Computed values

1. orthorhombic scandium gold oxide Sc<sub>3</sub>AuO [#74], (112) face: r²SCAN+rVV10 γ<sub>surf</sub> 1.93 J m⁻²
2. Co20Al3B6 [Fm-3m]: DFT (r2SCAN) max. atomic moment 1.51 Bohr magnetons, J<sub>s</sub> 0.96 T, absolute value of the spin polarization at E<sub>F</sub> 41 %, energetic preference for ferromagnetism over the lowest-lying alternative ordering 56 meV per magnetic atom; vs measured: ordered moment = 0.6 μB (for Co, thermomagnetic measurement), saturation moment per atom = 0.41 μB (Cr23C6 type)